DFT results

Compound & Symmetry & Functional & Bulk modulus [GPa] & measured \\
\hline
chalcopyrite ZnGeAs2 & I-42d & PBE0 & 70 & - \\
WB4 & P63/mmc & HSEsol & 323 & WB4 (hexagonal hP10, P63/mmc): bulk modulus = 262.5 GPa (single crystal, 295 K, single-crystal X-ray diffraction under pressure to 54 GPa) \\
bcc Cr & - & RPBE & 139 & bulk modulus = 160 GPa (298 K) \\
wurtzite CuH & - & r²SCAN+rVV10 & 124 & bulk modulus = 72.5 GPa (298 K, DAC XRD compression) \\
rocksalt KI & - & r²SCAN+D4 & 13 & bulk modulus = 11.7 GPa (rocksalt, 293 K) \\
fcc Sr & - & BEEF-vdW & 10 & bulk modulus = 11.6 GPa (298 K, isothermal) \\
calcite CaCO3 & - & HSE06+D3, Reuss's bound, as under hydrostatic pressure & 81 & bulk modulus = 74.8 GPa (calcite) \\
Fe3P & I-4 & DFT (r2SCAN) & 179 & bulk modulus = 159 GPa (tetragonal schreibersite, powder, 300 K, synchrotron X-ray diffraction in diamond anvil cell) \\
skutterudite PrRu4P12 & - & DFT (r2SCAN) & 174 & bulk modulus = 207 GPa (filled skutterudite) \\
hcp Zn & P63/mmc & r²SCAN+D3, Reuss's bound, as under hydrostatic pressure & 79 & bulk modulus = 59.8 GPa (300 K) \\
Be4 H2 O9 Si2 & Cmc21 & r²SCANh & 77 & bulk modulus = 70 GPa (bertrandite, single crystal, isothermal, static compression) \\
cubic perovskite SrGeO3 & - & PBE+D3 & 170 & bulk modulus = 203 GPa (powder, synchrotron X-ray diffraction at 22-55 GPa) \\